| crystal | space group | case | theory | theoretical E_gap [eV] | experimental value |
|---|---|---|---|---|---|
| C1 Ge1 Si1 | Cm | - | r²SCAN+SOC | 0.00 | - |
| ordered Ge₀.₁₂₅Si₀.₈₇₅ | P3m1 | - | HSEsol | 0.85 | - |
| ordered PbZr₀.₅Ti₀.₅O₃ | Imm2 | - | DFT-HSE06 | 3.82 | - |
| O4 Si1 Zr1 | P2₁/c | - | DFT-r2SCAN | 3.08 | O4 Si1 Zr1 (amorphous): band gap = 6.0 eV |
| ordered Hg₀.₅Zn₀.₅S | P6₃mc | at 4.5 GPa | PBE+U | 0.65 | - |
| tetragonal BaO₂ | - | - | HSE03 | 3.61 | - |
| vanadium nickel silicide VNiSi | F4̄3m | - | DFT (LDA) | 0.00 | - |
| ordered Cd₀.₅Hg₀.₅Te | R3m | +4.5% uniaxial strain along [0001], other dimensions held | DFT-PBE | 0.00 | - |
| ordered Si₀.₅Ge₀.₅ | P3m1 | - | GFN1-xTB (tight binding) | 0.28 | Si0.5Ge0.5 (alloy, amorphous): optical gap = 1.45 eV (film, hydrogenated a-Si,Ge:H, about 50 at.% Ge, glow discharge, Tauc plot) |
| lead titanium tin oxide Pb₂TiSnO₆ | Pmm2 | +1.5% biaxial strain in the (001) plane, other dimensions held | DFT-PBEsol | 1.95 | - |
| ordered Sc₀.₅Al₀.₅N | P3m1 | - | GW (G0W0 from PBE) | 4.27 | - |
| tin carbide SnC | P6₃mc | at 8 GPa | HSE06@PBE | 2.05 | - |
| LaRu3Si2 | P6/mmm | +2% biaxial strain in the (10-10) plane, other dimensions held | DFT-PBEsol | 0.00 | unstrained LaRu3Si2 (phase not stated): band gap = 0 eV (a metal, no gap) |
| ordered AlP₀.₁₂₅As₀.₈₇₅ | Pm | on the lattice of Ga8PAs7 | DFT-HSE06 | 2.11 | - |
| PdAuSn8 | C222 | -0.75% biaxial strain in the (001) plane | WC | 0.00 | - |
| TeMoO6 | P4mm | - | DFT-r2SCAN | 0.96 | - |
| Mg2CdZnO4 | P4/mmm | +1% biaxial strain in the (110) plane | DFT-PBEsol | 0.16 | - |
| MgZn3O4 | Cm | +3% uniaxial strain along [001], other dimensions held | DFT-PBE | 1.19 | MgZn3O4 (alloy, P63mc): band gap = 3.83 eV (film, optical absorption) |
| cubic perovskite PbSnO₃ | Pm3̄m | - | HSE03 | 2.98 | PbSnO3 (Fd-3m): band gap = 2.8 eV (powder, UV-vis diffuse reflectance) |
| cadmium nickel chloride CdNi₂Cl₆ | - | two-dimensional crystal, on the lattice of MnNi2Cl6 | vdW-DF2 | 1.44 | - |
| C7 Pb1 Si4 | P6̄ | +1.5% uniaxial strain along [1-100], other dimensions held | HSE06@PBE | 0.68 | - |
| In2 N2 S2 Zr1 | P6̄m2 | - | DFT-HSE06 | 0.00 | - |
| Bi1 Cl2 Cu1 S1 | Cmcm | - | PBE+D3(BJ) | 0.67 | band gap = 1.44 eV (polycrystal, optical transmission) |
| CdZnSSe | P3m1 | - | HSE06@PBE | 1.67 | Cd0.5Zn0.5S0.5Se0.5 (wurtzite, P63mc): band gap = 2.45 eV (film, 300 K, optical transmission) |
| Ag2 Na1 S4 Sb1 | I4̄2m | - | HSE06@PBE | 1.70 | - |
| titanium germanide TiGe₂ | P6/mmm | - | DFT-PBE | 0.00 | TiGe2 (Fddd): band gap = 0 eV (metallic, no gap) |
| orthorhombic BaTiO₃ | - | +1.5% uniaxial strain along [010] | PW91 | 2.27 | unstrained BaTiO3 (P4mm): band gap = 3.4 eV |
| O2 Si1 | Pna2₁ | +2.25% shear strain between [100] and [010] | DFT-HSE06 | 7.42 | unstrained O2 Si1 (hexagonal, P3121): band gap = 8.9 eV (direct) |
| strontium nickel arsenide SrNi₂As₂ | I4/mmm | +2.4% biaxial strain in the (001) plane | DFT-PBE | 0.00 | unstrained SrNi2As2 (I4/mmm): band gap = 0 eV (a metal, no gap) |
| cubic perovskite SrSnO₃ | - | - | LDA+U | 0.78 | SrSnO3 (Pnma): band gap = 4.0 eV (approximate value) |
| C1 O8 Si2 Ti1 | C2 | - | DFT-r2SCAN | 4.34 | - |
| tungsten oxide WO₃ | P4̄2₁m | - | HSE06@PBE | 2.77 | WO3 (P21/c): band gap = 2.8 eV (approximate) |